Computed values

| formula | symmetry | case | theory | remark | result | measured |
|---|---|---|---|---|---|---|
| C14 ScFe₂ | P6₃/mmc | (0001) biaxial strain, ε = -1% | PET-OMat-S (machine-learned potential) | - | energy relative to the unstrained cell 1.532 meV/atom; mean in-plane stress, positive in tension -1.782 GPa | - |
| HfSiS | P4/nmm | - | DFT-PBE | - | volume 16.6 Å³/atom | volume = 16.52 Å³/atom (diffraction) |
| 3C-SiC | - | - | DFT-r2SCAN | - | energy of formation -0.36 eV/atom | formation enthalpy = -62.7 kJ/mol (3C, 298 K) |
| Si₃Ge₂C₃ | Cmm2 | (001) biaxial strain, ε = -1.5% | DFT-PBE | - | volume 13.3 Å³/atom | - |
| Mg₂TiGeO₆ | R3 | - | MACE-MPA-0 (machine-learned potential) | without LO-TO splitting | top optical phonon 684 cm-1 | - |
| PtSnMoS6 | P3m1 | - | PET-OMat-S (machine-learned potential) | doubtful: it includes the strain energy of another functional's geometry | energy of formation -0.37 eV/atom | - |
| Li₃PO₄ | Pnma | - | DFT (LDA) | - | mean electron mass 0.64 m_e | - |
| Rh | Fm-3m | - | DFT-PBE | - | density of states within about 0.2 eV of the Fermi level 1.355 states/eV per atom; mean Fermi velocity 5.913 10⁵ m/s | - |
| cubic CsSnBr₃ | - | -2% [110] uniaxial strain | PBE+D3(BJ) | - | volume 39.4 Å³/atom | - |
| TaNbSe₃ | P2₁/m | - | DFT-PBE | - | energy of formation -0.81 eV/atom | - |
| Ta₂TiCN₂ | Cm | - | SCAN | doubtful: it includes the strain energy of another functional's geometry | energy of formation -1.03 eV/atom | - |
| ordered Ge₀.₇₅Si₀.₂₅ | P-4m2 | - | SevenNet-0 (machine-learned potential) | - | volume 22.7 Å³/atom | - |